Computed values

| formula | symmetry | case | experimental value | method | remark | result |
|---|---|---|---|---|---|---|
| trigonal InGa₂Al₃N₆ | P3m1, No. 156 | -2.4% (101̄0) biaxial strain, out-of-plane dimension fixed | - | DFT (r2SCAN) | - | static dielectric constant 8.9 |
| monoclinic TiSn₃S₄Se₄ | C2/m, No. 12 | ε_biax = +3% in the (010) plane | - | DFT (r2SCAN) | - | lattice constant a 13.11 Å; lattice constant b 7.363 Å; lattice constant c 7.736 Å; density 4.579 g/cm³; mean distance to the nearest neighbour 2.575 Å; shortest distance from S to its first shell of neighbours 2.477 Å |
| orthorhombic ErMn₂Ga₂Al₈ | Cmcm, No. 63 | - | - | DFT-PBE | - | lattice constant a 9.003 Å; lattice constant b 10.14 Å; lattice constant c 9.065 Å |
| Pb2SnO3 | P21/m | -2.4% uniaxial strain along [100] | - | rev-vdW-DF2 | - | longest distance from Pb to its first shell of neighbours 2.378 Å; mean transverse strain 0.295 % |
| rock-salt AgF | - | - | - | DFT (r2SCAN) | doubtful | density of states within about 0.2 eV of the Fermi level 0.094 states/eV per atom |
| 3C-SiC | F4̄3m, No. 216 | ε_biax = +0.5% in the (111) plane | unstrained SiC (F-43m): volume 10.35 Å³/atom (diffraction) | PET-OMat-S (machine-learned potential) | - | volume 10.6 Å³ per atom |
| zinc-blende GaN | F4̄3m, No. 216 | - | GaN (P63mc): volume 11.52 Å³/atom (diffraction) | DFT-PBEsol | - | volume 11.4 Å³ per atom |
| trigonal ordered InP₀.₅As₀.₅ | P3m1, No. 156 | - | - | B3LYP | - | theoretical band gap 0.76 eV |
| Pr2O3 | P-3m1 | +1% uniaxial strain along [0001] | unstrained Pr2O3 (P321): volume 15.40 Å³/atom (diffraction) | DFT-PBEsol | - | volume 14.6 Å³ per atom |
| tetragonal SrSnO3 | I4/mcm | at 2.5 GPa | SrSnO3 (perovskite, Pnma) at ambient pressure: optical gap 4.06 eV | HSE06@PBE | - | theoretical band gap 3.58 eV |
| trigonal ZnSe | P3m1, No. 156 | cell parameters taken from ZnS | unstrained ZnSe (zincblende, F-43m): hole mass 0.6 m_e (300 K) | DFT-PBE | - | hole mass (harmonic mean over directions) 0.270 m_e |
| orthorhombic FeCo₃ | Cmmm, No. 65 | +2.4% (001) biaxial strain, out-of-plane dimension fixed | - | DFT-PBEsol | - | net magnetic moment 1.89 μB per atom |